Task: estimate the HSE06 hybrid DFT result for a neutral Bi-on-La antisite in LaBiO2Te (space group I4mm) (25-atom cell).
Answer: calculated widest gap near the Fermi level 1.399 eV and calculated gap between filled and empty levels 1.399 eV

Task: estimate the r²SCAN+rVV10 result for Cd substituting for Na in Na2Ti6O13 (space group C2/m) (1 in 4).
Answer: calculated widest gap near the Fermi level 3.391 eV and calculated gap between filled and empty levels 0.000 eV
Measurements on undoped Na2Ti6O13 (C2/m) find a band gap of 3.5 eV (powder).

Task: estimate the HSE06 hybrid DFT result for neutral hydrogen at an interstitial site in CdZn2Te3 (space group No. 36) (supercell size: 36 atoms).
Answer: calculated widest gap near the Fermi level 0.820 eV, calculated gap between filled and empty levels 0.675 eV, net spin moment of the cell 1 μB and largest spin moment on one atom 0.112 μB

Q: What does DFT (PBEsol) give for phosphorus on the silicon site in rutile-type silicon(IV) oxide (1 of 8 replaced)?
A: The calculated widest gap near the Fermi level is 2.666 eV and the calculated gap between filled and empty levels is 0.000 eV.
Measurements on undoped SiO2 (P42/mnm) find an optical gap of 8.75 eV (single crystal, 290 K, optical absorption threshold).

Q: What does HSE06 hybrid DFT give for mercury on the gold site in ZnAu2At4 (space group No. 111) (1 of 8 replaced) (remark: doubtful)?
A: The calculated widest gap near the Fermi level is 0.656 eV.

Q: What does HSE06 hybrid DFT give for fluorine on the nitrogen site in rocksalt yttrium(III) nitride (6.25% F-doped)?
A: The calculated widest gap near the Fermi level is 1.067 eV and the calculated gap between filled and empty levels is 0.000 eV.
As measured, undoped YN (Fm-3m) has a band gap of 1.5 eV.

Q: What does HSE06 hybrid DFT give for phosphorus on the iron site in rhombohedral bismuth iron oxide (1 of 6 replaced) (remark: doubtful)?
A: The calculated widest gap near the Fermi level is 2.049 eV.

Q: What does HSE06 hybrid DFT give for Cd substituting for Cu in RbCuO (space group I4/mmm) (1 in 12)?
A: The calculated widest gap near the Fermi level is 1.233 eV, the calculated gap between filled and empty levels is 0.862 eV, the net spin moment of the cell is 1 μB and the largest spin moment on one atom is 0.164 μB.

Q: What does optB86b-vdW+U give for ZnAg2SiO4 (space group No. 7)?
A: The calculated widest gap near the Fermi level is 0.701 eV and the calculated gap between filled and empty levels is 0.701 eV.

Q: What does HSE06 hybrid DFT give for a neutral oxygen self-interstitial in NiMnCa3O6 (space group No. 167) (supercell size: 44 atoms) (remark: not the ground state)?
A: The calculated widest gap near the Fermi level is 3.786 eV, the calculated gap between filled and empty levels is 3.786 eV, the net spin moment of the cell is 20 μB and the largest spin moment on one atom is 2.701 μB.

Task: estimate the HSE06 hybrid DFT result for silicon on the phosphorus site in Mg2BaP2 (space group No. 139) (1 of 18 replaced).
Answer: calculated widest gap near the Fermi level 0.705 eV, calculated gap between filled and empty levels 0.705 eV, net spin moment of the cell 1 μB and largest spin moment on one atom 0.171 μB

Task: estimate the DD-RSH-CAM result for Co substituting for Ge in rutile GeO2 (space group P42/mnm) (1 in 8) (remark: doubtful).
Answer: calculated widest gap near the Fermi level 3.042 eV
Experimentally, undoped GeO2 (rutile, P42/mnm) has a band gap of 4.68 eV.

Task: estimate the HSE06 hybrid DFT result for InAlN2 (space group P3m1).
Answer: calculated widest gap near the Fermi level 2.095 eV and calculated gap between filled and empty levels 2.095 eV
In the lab, Al0.5In0.5N (alloy, wurtzite, P63mc) shows an optical gap of 2.56 eV (film, sputtered on sapphire, degenerate n-type 10^20-10^21 cm-3, Burstein-Moss shifted).

Q: What does DFT (PBEsol) give for neutral helium at an interstitial site in LuCaNaH6 (space group No. 174) (supercell size: 27 atoms)?
A: The calculated widest gap near the Fermi level is 2.977 eV and the calculated gap between filled and empty levels is 2.977 eV.

Task: estimate the HSE06+D3(BJ) result for a neutral sulfur antisite on the selenium site in ordered HfS1.5Se0.5 (space group No. 156) (supercell size: 24 atoms).
Answer: calculated widest gap near the Fermi level 1.534 eV and calculated gap between filled and empty levels 1.534 eV

Task: estimate the r²SCAN+D3(BJ) result for Zr2CaTeO8 (space group No. 65).
Answer: calculated widest gap near the Fermi level 2.900 eV and calculated gap between filled and empty levels 2.900 eV

Task: estimate the r2SCAN meta-GGA result for bismuth on the germanium site in zirconium orthogermanate (space group No. 15) (1 of 4 replaced).
Answer: calculated widest gap near the Fermi level 2.281 eV and calculated gap between filled and empty levels 0.183 eV

Q: What does HSE06 hybrid DFT give for neutral copper at an interstitial site in Lu2GeSiO7 (space group No. 8) (supercell size: 33 atoms) (remark: doubtful)?
A: The calculated widest gap near the Fermi level is 2.182 eV.

Q: What does HSE06+D3(BJ) give for neutral hydrogen at an interstitial site in 2H-vanadium(IV) selenide (supercell size: 24 atoms)?
A: The calculated widest gap near the Fermi level is 0.390 eV, the calculated gap between filled and empty levels is 0.390 eV, the net spin moment of the cell is 7 μB and the largest spin moment on one atom is 1.241 μB.

Task: estimate the r2SCAN meta-GGA result for Sr3AlO4H (space group I4/mcm).
Answer: calculated widest gap near the Fermi level 5.198 eV and calculated gap between filled and empty levels 5.198 eV

Q: What does AM05 give for P substituting for S (site 2 of 6) in Pb3Cd5S6Te2 (space group Cm) (1 in 12)?
A: The calculated widest gap near the Fermi level is 0.866 eV and the calculated gap between filled and empty levels is 0.000 eV.

Task: estimate the HSE06 hybrid DFT result for aluminum on the indium site (next to 2 Sb and 2 Te) in In3AgSb2Te2 (space group No. 115) (1 of 12 replaced).
Answer: calculated widest gap near the Fermi level 0.501 eV and calculated gap between filled and empty levels 0.501 eV

Q: What does r²SCAN+rVV10 give for selenium on the sulfur site (4-fold site) in silver thioaluminate (space group No. 156) (5.56% Se-doped)?
A: The calculated widest gap near the Fermi level is 2.237 eV and the calculated gap between filled and empty levels is 2.237 eV.
In the lab, undoped AgAlS2 (chalcopyrite, I-42d) shows a band gap of 3.13 eV.

Q: What does HSE06 hybrid DFT give for the neutral cadmium vacancy (site 5 of 6) in ordered CdS0.875Se0.125 (space group No. 25) (supercell size: 32 atoms) (remark: doubtful: the run may have ended in a false, metastable or unconverged electronic or spin state)?
A: The calculated widest gap near the Fermi level is 1.841 eV and the calculated gap between filled and empty levels is 0.000 eV.